DFT results

ordered W₀.₂₅Mo₀.₇₅S₂ (Imm2, No. 44), neutral molybdenum vacancy (site 2 of 2), periodic cell with 24 atoms by PBE (remark: doubtful) => total spin moment ms of the cell 0.050 μ_B
rutile SnO2 (P42/mnm), (001) surface, 8.0 Å film by HSE06@PBE => calculated bandgap energy 2.2 eV [experimental value: bulk SnO2 (rutile, P42/mnm): band gap 3.5 eV]
NaAg₂ (Fd-3m, No. 227), neutral interstitial nitrogen, periodic cell with 24 atoms by PBEsol => density of states within about 0.4 eV of the Fermi energy 0.280 states/eV per atom
diamond cubic Si (Fd-3m), (111) surface, 15.7 Å film, hydrogen-capped by PBEsol => calculated smallest direct gap 1.606 eV [experimental value: bulk Si (Fd-3m): smallest direct gap 3.4 eV (300 K)]
ordered Mg₀.₅Zn₀.₅S₀.₂₅Se₀.₂₅Te₀.₅ (Pm, No. 6) by PET-OMat-S (machine-learned potential) => bulk modulus K 45 GPa
B1 CsCl, (001) facet, 6.9 Å thin film by PBEsol => surface energy σ 0.1 J/m²
Pb2Be2MgS5 (C2/m), (100) surface, 12.9 Å film by PBE => surface energy σ 0.1 J/m²
Cs₂PbSnBr₂Cl₄ (I4/mmm, No. 139) by AM05 => calculated bandgap energy 1.1 eV
Bi₃SbSeTe₅ (P1, No. 1), substitutional lead on the bismuth site (next to 1 Se and 5 Te), 1/9 substitution by PBE+D3(BJ) => a 4.319 Å, cell parameter along the b axis 7.450 Å, lattice parameter c 10.33 Å, average nearest-neighbor distance at the 6-coordinate dopant site 3.153 Å, lattice volume change on a per-atom basis -0.777 %
FeCoB (Ima2, No. 46), (010) facet, 10.0 Å thin film by PET-OMat-S (machine-learned potential) => surface energy σ 3.2 J/m²
Ti4PtAl7 (Pmmm), neutral Al vacancy (site 3 of 5), 24-atom cell, from the pure elements by PBE => defect formation enthalpy ΔHf 2.4 eV
matlockite (PbFCl), substitutional iodine on the chlorine site, 1/8 substitution by r²SCAN => calculated max. energy gap near EF 3.400 eV, calculated HOMO-LUMO gap 3.400 eV [experimental value: undoped PbFCl (P4/nmm): optical gap 4.59 eV (single crystal, transmission edge)]